| compound | symmetry | case | expt. | theory | result |
|---|---|---|---|---|---|
| In5PAs4 | I-4 | +2% biaxial strain in the (001) plane | - | DFT (PBEsol) | unit-cell parameter a 9.748 angstrom; length of lattice vector c 5.906 angstrom; theoretical density 5.355 g cm⁻³; average nearest-neighbor distance 2.609 angstrom; min. As–1NN distance 2.646 angstrom; longest As–neighbour distance in the first coordination sphere 2.651 angstrom |
| TiSi3O8 | R-3m | -2.25% biaxial strain in the (11-20) plane | - | DFT (PBEsol) | unit-cell parameter a 5.324 angstrom; length of lattice vector c 52.67 angstrom; theoretical density 1.959 g cm⁻³; average nearest-neighbor distance 1.618 angstrom; min. Si–1NN distance 1.593 angstrom; longest Si–neighbour distance in the first coordination sphere 1.631 angstrom |
| InGa4As5 | I-4m2 | - | - | DFT (PBEsol) | unit-cell parameter a 4.061 angstrom; length of lattice vector c 28.80 angstrom; theoretical density 5.371 g cm⁻³; average nearest-neighbor distance 2.475 angstrom |
| tetragonal GeBiSbS₄ | I-4m2, tetragonal | - | - | DFT (LDA) | unit-cell parameter a 5.437 angstrom; length of lattice vector c 10.66 angstrom; theoretical density 5.605 g cm⁻³; average nearest-neighbor distance 2.679 angstrom |
| cubic tetrairon nitride | P-43m, cubic | - | a = 3.795 Å (cubic); Fe4N (roaldite, γ', Pm-3m): density 7.21 g/cm³ | DFT (PBE) | unit-cell parameter a 3.851 angstrom; theoretical density 6.900 g cm⁻³; average nearest-neighbor distance 1.793 angstrom |
| hexagonal Pr₈CoGa₃ | P6₃mc, hexagonal | - | a = 10.461, c = 6.903 Å (polycrystal, 295 K, powder XRD) | DFT (PBE) | unit-cell parameter a 10.55 angstrom; length of lattice vector c 7.111 angstrom |
| CuMoN2 | P63/mmc | - | - | DFT (PBEsol) | unit-cell parameter a 2.893 angstrom; length of lattice vector c 10.52 angstrom; theoretical density 8.169 g cm⁻³; average nearest-neighbor distance 2.105 angstrom |
| orthorhombic ordered TiSi₀.₅Ge₀.₅ | Pmmm, orthorhombic | +0.5% biaxial strain parallel to (001) | - | DFT (PBE) | unit-cell parameter a 3.680 angstrom; lattice parameter b 3.802 angstrom; length of lattice vector c 4.429 angstrom; theoretical density 5.264 g cm⁻³; average nearest-neighbor distance 2.646 angstrom; min. Ge–1NN distance 2.646 angstrom |
| rhombohedral Na₂TiMoO₆ | R3, rhombohedral | -1.5% biaxial strain parallel to (0001) | - | DFT (PBEsol) | unit-cell parameter a 5.314 angstrom; length of lattice vector c 13.54 angstrom; theoretical density 4.301 g cm⁻³; average nearest-neighbor distance 1.924 angstrom; min. Na–1NN distance 2.339 angstrom; longest Na–neighbour distance in the first coordination sphere 2.515 angstrom |
| rhombohedral ordered K₀.₅Na₀.₅I | R-3m, rhombohedral | - | - | DFT (PBEsol) | unit-cell parameter a 4.714 angstrom; length of lattice vector c 23.40 angstrom; theoretical density 3.495 g cm⁻³; average nearest-neighbor distance 3.296 angstrom; min. Na–1NN distance 3.241 angstrom; longest Na–neighbour distance in the first coordination sphere 3.241 angstrom |
| B2 HfOs | - | +1% biaxial strain parallel to (111) | unstrained HfOs (CsCl type, Pm-3m): a = 3.239 Å | DFT (PBE) | unit-cell parameter a 3.267 angstrom; theoretical density 17.56 g cm⁻³; average nearest-neighbor distance 2.795 angstrom; min. Os–1NN distance 2.795 angstrom; longest Os–neighbour distance in the first coordination sphere 2.841 angstrom; out-of-plane strain ε_⊥ for the (111) orientation -0.818 % |
| cubic La₁₂Ni₆Pb | Im-3, cubic | - | - | DFT (PBE) | unit-cell parameter a 10.26 angstrom |